First-principles data

rhombohedral ordered Hg$_{0.5}$Cd$_{0.5}$S$_{0.5}$Te$_{0.5}$ in R3m by PET-OMat-S (machine-learned potential) => elastic constant C44 6.27 GPa
tetragonal Be3 Cd1 O4 in I$\bar{4}$2m by MACE-MPA-0 (machine-learned potential) => elastic constant C44 107.1 GPa, Poisson's ratio (Hill average) 0.296, longitudinal speed of sound in a polycrystal 7.564 km/s, transverse speed of sound in a polycrystal 4.073 km/s, elastic Debye temperature 649.9 K
LiMgAuSn in F-43m by PBE => elastic constant C44 42.93 GPa, Poisson's ratio (Hill average) 0.380
InGa2As3 in P63mc by GFN1-xTB (tight binding) => elastic constant C44 18.65 GPa, Poisson's ratio (Hill average) 0.318, Vickers hardness (empirical estimate) 3.731 GPa, longitudinal speed of sound in a polycrystal 4.135 km/s, transverse speed of sound in a polycrystal 2.137 km/s, elastic Debye temperature 245.2 K
LiGa2 in P6/mmm by PET-MAD-S 1.6 (machine-learned potential) => elastic constant C44 15.31 GPa, Poisson's ratio (Hill average) 0.267, longitudinal speed of sound in a polycrystal 4.194 km/s, transverse speed of sound in a polycrystal 2.363 km/s, elastic Debye temperature 306.1 K
Ba2SnRuO6 in P4/mmm by SevenNet-l3i5 (machine-learned potential) => elastic constant C44 72.06 GPa
B2 AuY by BLYP => elastic constant C44 32.11 GPa, Poisson's ratio (Hill average) 0.344, longitudinal speed of sound in a polycrystal 3.514 km/s, transverse speed of sound in a polycrystal 1.713 km/s, elastic Debye temperature 199.4 K
tetragonal Co1 Fe2 Ni2 in I4mm by MACE-MPA-0 (machine-learned potential) => elastic constant C44 119.6 GPa, Poisson's ratio (Hill average) 0.330, longitudinal speed of sound in a polycrystal 5.466 km/s, transverse speed of sound in a polycrystal 2.754 km/s, elastic Debye temperature 409.1 K
Ga6AlAs3Sb4 in R3m by PET-OMat-S (machine-learned potential) => elastic constant C44 27.23 GPa, Poisson's ratio (Hill average) 0.247, Vickers hardness (empirical estimate) 4.565 GPa, longitudinal speed of sound in a polycrystal 4.236 km/s, transverse speed of sound in a polycrystal 2.457 km/s, elastic Debye temperature 269.2 K
TaNbP2 in R-3m by MACE-MPA-0 (machine-learned potential) => elastic constant C44 152.0 GPa, Poisson's ratio (Hill average) 0.289, longitudinal speed of sound in a polycrystal 5.543 km/s, transverse speed of sound in a polycrystal 3.019 km/s, elastic Debye temperature 406.3 K
tetragonal Co1 Ge2 La1 Ni1 in I$\bar{4}$m2 by PET-OMat-S (machine-learned potential) => elastic constant C44 63.97 GPa
trigonal Hg3 S2 Te1 in P3m1 by Stillinger-Weber (force field) => elastic constant C44 17.67 GPa, Poisson's ratio (Hill average) 0.357, longitudinal speed of sound in a polycrystal 3.154 km/s, transverse speed of sound in a polycrystal 1.486 km/s, elastic Debye temperature 164.7 K
trigonal Ag1 Cu1 Pt1 in P3m1 by PET-OMat-S (machine-learned potential) => elastic constant C44 38.16 GPa, Poisson's ratio (Hill average) 0.342, longitudinal speed of sound in a polycrystal 4.057 km/s, transverse speed of sound in a polycrystal 1.990 km/s, elastic Debye temperature 269.5 K
rhombohedral Ga2 O6 Zn3 in R3m by MACE-MPA-0 (machine-learned potential) => elastic constant C44 48.66 GPa, Poisson's ratio (Hill average) 0.360, longitudinal speed of sound in a polycrystal 6.152 km/s, transverse speed of sound in a polycrystal 2.878 km/s, elastic Debye temperature 426.1 K
rhombohedral ordered Al$_{0.2}$Sc$_{0.8}$N in R$\bar{3}$m by PET-OMAD-S (machine-learned potential) => elastic constant C44 144.8 GPa, Poisson's ratio (Hill average) 0.203, longitudinal speed of sound in a polycrystal 9.757 km/s, transverse speed of sound in a polycrystal 5.957 km/s, elastic Debye temperature 892.7 K
tetragonal Fe2 Ni9 Pt1 in P4/mmm by EAM (force field) => elastic constant C44 116.6 GPa
GaAlNP in P3m1 by LDA => elastic constant C44 56.25 GPa
tetragonal ordered InP$_{0.5}$As$_{0.5}$ in P$\bar{4}$m2 by GFN1-xTB (tight binding) => elastic constant C44 21.93 GPa, Poisson's ratio (Hill average) 0.370, Vickers hardness (empirical estimate) 2.591 GPa, longitudinal speed of sound in a polycrystal 4.033 km/s, transverse speed of sound in a polycrystal 1.833 km/s, elastic Debye temperature 204.4 K
tetragonal Co2 Ga1 N1 Ni1 in P4/mmm by PET-OMat-S (machine-learned potential) => elastic constant C44 40.80 GPa
tetragonal Co1 Mn1 Sc1 Zr1 in P4mm by PET-OMat-S (machine-learned potential) => elastic constant C44 46.02 GPa, Poisson's ratio (Hill average) 0.289, longitudinal speed of sound in a polycrystal 5.016 km/s, transverse speed of sound in a polycrystal 2.731 km/s, elastic Debye temperature 359.8 K
trigonal ordered InTe$_{0.5}$Se$_{0.25}$S$_{0.25}$ in P3m1 by PBE+D3(BJ) => elastic constant C44 10.14 GPa, Poisson's ratio (Hill average) 0.284
Ti2CoCu in P4/mmm by MACE-MPA-0 (machine-learned potential) => elastic constant C44 29.25 GPa, Poisson's ratio (Hill average) 0.424, longitudinal speed of sound in a polycrystal 4.956 km/s, transverse speed of sound in a polycrystal 1.796 km/s, elastic Debye temperature 252.8 K
AlV in P4/mmm by PBE => elastic constant C44 121.0 GPa
hexagonal Co4 Mo1 Ti1 in P$\bar{6}$m2 by SevenNet-l3i5 (machine-learned potential) => elastic constant C44 43.12 GPa
tetragonal ordered Sc$_{0.5}$In$_{0.5}$N in P4/mmm by SevenNet-l3i5+D3(BJ) (machine-learned potential) => elastic constant C44 93.09 GPa
face-centered cubic ruthenium by PBE => elastic constant C44 250.3 GPa, Poisson's ratio (Hill average) 0.245, longitudinal speed of sound in a polycrystal 6.807 km/s, transverse speed of sound in a polycrystal 3.958 km/s, elastic Debye temperature 544.8 K [observed: Ru (A3, P63/mmc): Debye temperature 580 K; Ru (P63/mmc): longitudinal speed of sound 6530 m/s; Ru (hcp, P63/mmc): Poisson's ratio 0.251, transverse speed of sound 3740 m/s]
trigonal Al1 Ga1 In4 P6 in P3m1 by PET-MAD-S 1.6 (machine-learned potential) => elastic constant C44 29.21 GPa, Poisson's ratio (Hill average) 0.283, Vickers hardness (empirical estimate) 5.293 GPa, longitudinal speed of sound in a polycrystal 5.197 km/s, transverse speed of sound in a polycrystal 2.857 km/s, elastic Debye temperature 329.1 K
Li2PTaO6 in R3 by MACE-MPA-0+D3(BJ) (machine-learned potential) => elastic constant C44 28.91 GPa, Poisson's ratio (Hill average) 0.268, longitudinal speed of sound in a polycrystal 5.445 km/s, transverse speed of sound in a polycrystal 3.067 km/s, elastic Debye temperature 478.9 K
trigonal ordered CdSe$_{0.5}$Te$_{0.5}$ in P3m1 by bond-order (force field) => elastic constant C44 18.58 GPa, Poisson's ratio (Hill average) 0.319, longitudinal speed of sound in a polycrystal 3.394 km/s, transverse speed of sound in a polycrystal 1.751 km/s, elastic Debye temperature 186.4 K
HfMoN2 in P-3m1 by PET-OMat-S (machine-learned potential) => elastic constant C44 191.5 GPa, Poisson's ratio (Hill average) 0.261, longitudinal speed of sound in a polycrystal 6.502 km/s, transverse speed of sound in a polycrystal 3.696 km/s, elastic Debye temperature 549.3 K
Hf2Si2PI in P4mm by PBE => elastic constant C44 33.90 GPa
L12 PtFe$_3$ by PBEsol => elastic constant C44 105.2 GPa, largest spin moment on one atom 2.522 μB, Poisson's ratio (Hill average) 0.348, longitudinal speed of sound in a polycrystal 4.671 km/s, transverse speed of sound in a polycrystal 2.256 km/s, elastic Debye temperature 326.8 K [observed: ordered moment 2.7 μB (for Fe)]